Sn2Si2CGe3 (Amm2, orthorhombic), -4.5% [001] uniaxial strain | SCAN | theoretical energy band gap 0.00 eV
SrTa2O6 (C2/m), +3.6% shear strain between [100] and [010] | hybrid DFT (HSE06) | theoretical energy band gap 5.81 eV; vs experimental value: unstrained SrTa2O6 (Pnma): band gap = 4.4 eV (powder, diffuse-reflection absorption spectroscopy)
ZrAu3NaTe4 (P-43m, cubic) | r2SCAN0 | theoretical energy band gap 2.11 eV
GaAgTi2 (Fm-3m, cubic) | rMS-RPBEl | theoretical energy band gap 0.00 eV
beryllium peroxide (Pa-3, cubic), under biaxial strain of +1% in the (001) plane | DFT (r2SCAN) | theoretical energy band gap 4.81 eV
PtLa4 (P2/m, monoclinic) | hybrid DFT (HSE06) | theoretical energy band gap 0.00 eV
D0a Ni3Mo | HISS | theoretical energy band gap 0.00 eV
MgCaGe (F-43m, cubic), same cell size and shape as CaMgSi | hybrid DFT (HSE06) | theoretical energy band gap 1.09 eV